crystal	symmetry	case	method	remark	result	experimental value
wurtzite-stannite Cu₂MnSiSe₄	-	-	DFT-r2SCAN	-	net magnetization 0.00 μB/atom	-
olivine-type NaLuSiO₄	-	-	DFT-r2SCAN	without LO-TO splitting	highest phonon wavenumber at q = 0 (without LO–TO splitting) 1042 cm^-1	-
rhombohedral Ba₂CaC₆O₆N₆	R3̄, #148	T = 300 K	DFT-r2SCAN	-	frequency at which the normalised accumulated lattice thermal conductivity reaches 50% 46 cm^-1; frequency at which the normalised accumulated lattice thermal conductivity reaches 90% 132 cm^-1	-
orthorhombic ZrGeSe₃S	Cmc2₁, #36	T = 600 K	r2SCAN+rVV10	-	median speed of heat-carrying phonons along the highest-κ direction 2.0 km s⁻¹; median relaxation time of heat-carrying phonons along the highest-κ direction 9.2 ps	-
tetragonal LiFe(SeO₃)₂	I4̄2d, #122	-	DFT-HSE06	-	ε∞ 3.38; refractive index n 1.84; double refraction 0.060; below-bandgap Fresnel reflectance 0.087; electronic dipole polarizability 15.1 Å³ per formula unit	-
KYO2	R-3m	holes	r2SCAN+SOC	-	Seebeck coefficient α for a doping density of 1e+18/cm³ at 900 K 904 uV/K; Seebeck coefficient α for a doping density of 1e+19/cm³ at 900 K 706 uV/K; Seebeck coefficient α for a doping density of 1e+20/cm³ at 900 K 508 uV/K; Seebeck coefficient α for a doping density of 1e+21/cm³ at 900 K 312 uV/K	-
monoclinic LaYIn₂Se₄	P2/m, #10	-	r2SCAN+rVV10	-	average La vibrational frequency ωav 111 cm^-1; average Y vibrational frequency ωav 136 cm^-1; average In vibrational frequency ωav 51 cm^-1; average Se vibrational frequency ωav 117 cm^-1	-
orthorhombic AuAsTe	Pca2₁, #29	-	r2SCAN+rVV10	-	nonpolar reference energy per atom above the polar state 140 meV per atom	-
Zr4Al3	P6/mmm	-	DFT-r2SCAN	-	electron-phonon interaction constant λel-ph 0.30; percentage of the electron-phonon coupling constant λ from the three lowest branches 14 %; Tc 0.00 K; anisotropic superconducting transition temperature 0.00 K; renormalized Sommerfeld coefficient γ0(1 + λep) 9.8 mJ/(K² mol of formula units); D(EF) including both spins 0.46 per eV per atom	-
Ag2BeGeO4	I-4	-	DFT-r2SCAN	-	maximum squared thickness-shear coupling factor 3.5 %; largest effective transverse piezoelectric coefficient of a clamped film 0.50 C/m²; largest piezoelectric energy harvesting (PEH) figure of merit 2.7 GPa	-
rhombohedral YNiAl₄Ge₂	R3̄m, #166	-	DFT-r2SCAN	-	unscreened plasma frequency 3.5 eV; rms Fermi velocity 0.75 ×10⁶ m/s; ω_log 25 meV; α²F(ω)/ω-weighted RMS phonon energy 30 meV; electron-phonon coupling constant λ times mean square phonon energy 160 meV²; λ-weighted median phonon energy 29 meV	-
orthorhombic Ba₂MgSbAs	Cmc2₁, #36	-	DFT-r2SCAN	signs depend on the cell's orientation	SHG tensor component d32 -17.0 pm/V; SHG tensor component d33 8.75 pm/V; SHG tensor component d31 1.32 pm/V	-
CuAlCr4S8	F-43m	-	r2SCAN and HSE06	-	effective e33 along the optimum direction 0.01 C/m²; maximum longitudinal piezoelectric strain constant 0.1 pC/N; largest shear piezoelectric modulus d 0.2 pC/N; abs(dh) 0.0 pC/N; maximum longitudinal g coefficient 1.2 mV m/N; max. coupling kt² 0.0 %	-
cubic ordered Cd₀.₈₇₅Zn₀.₁₂₅Te	F4̄3m, #216	XPS Cd 3d5/2 signal	DFT-HSE06	-	core-electron binding energy (CEBE) measured from the VB top 402.13 eV	-
tetragonal ordered Mg₀.₅Hg₀.₅SnAs₂	I4̄, #82	-	r2SCAN+SOC	The undoped crystal's own electrons and holes change the coefficient by 10 μV/K or more up to 10¹⁸ per cm³ at 300 K, up to 10¹⁹ at 600 K and up to 10²⁰ at 900 K, and the second set's often at heavier doping and lower temperature too. Those values, of which some even have their sign reversed, hang on the gap, and on giving electrons and holes the same relaxation time. r2SCAN usually makes a gap too narrow. HSE06 gives these bands a gap of 0.41 eV	undoped thermopower at room temperature with ∇T along a -150 uV/K; undoped thermopower at 600 K with ∇T along a -99 uV/K; undoped thermopower at 900 K with ∇T along a -81 uV/K; intrinsic Scc(300 K) -145 uV/K; intrinsic Scc(600 K) -91 uV/K; intrinsic Scc(900 K) -69 uV/K	-
orthorhombic GeTe	Pnma, #62	conduction electrons	HSE06+SOC	-	Seebeck coefficient α for a doping density of 1e+18/cm³ at 600 K -425 uV/K; Seebeck coefficient α for a doping density of 1e+19/cm³ at 600 K -330 uV/K; Seebeck coefficient α for a doping density of 1e+20/cm³ at 600 K -144 uV/K; Seebeck coefficient α for a doping density of 1e+21/cm³ at 600 K -59 uV/K	-
Na5AuP2	P63/mmc	-	DFT-r2SCAN	-	volume 23.3 Å^3/atom	-
anorpiment (As2S3)	P-1	holes	HSE06+SOC	-	peak relaxation-time-normalized power factor at room temperature 5.3 ×10¹⁰ W/(m K² s); peak relaxation-time-normalized power factor at 600 K 12 ×10¹⁰ W/(m K² s); peak relaxation-time-normalized power factor at 900 K 17 ×10¹⁰ W/(m K² s)	-
Ag3BO3	R32	-	DFT-r2SCAN	-	volume 13.4 Å^3/atom	volume 13.59 Å³/atom (diffraction)
monoclinic RbZn(SO₄)Cl	P2₁/c, #14	-	DFT-r2SCAN	-	ΔHf -1.78 eV atom⁻¹	-
rhombohedral AgAuF₆	R3̄, #148	-	DFT-r2SCAN	without LO-TO splitting	highest phonon wavenumber at q = 0 (without LO–TO splitting) 582 cm^-1	-
monoclinic ordered BaI₁.₅Br₀.₅	C2/m, #12	T = 300 K	r2SCAN+rVV10	-	median heat-carrier MFP 28 nm; κ-weighted median phonon speed 1.1 km s⁻¹; median lifetime of heat-carrying phonons 21 ps	-
Ba2MnB6O12	R-3	-	r2SCAN+U and HSE06	-	total (electronic + ionic) dielectric constant 7.6	-
beta-PbO2	P42/mnm	at 600 K	DFT-r2SCAN	-	cubic-to-harmonic force ratio in percent at classical thermal displacements 23; percentage share of four-phonon interactions in the scattering of heat-conducting phonons 18; 100 × κC/(κP + κC) 6	-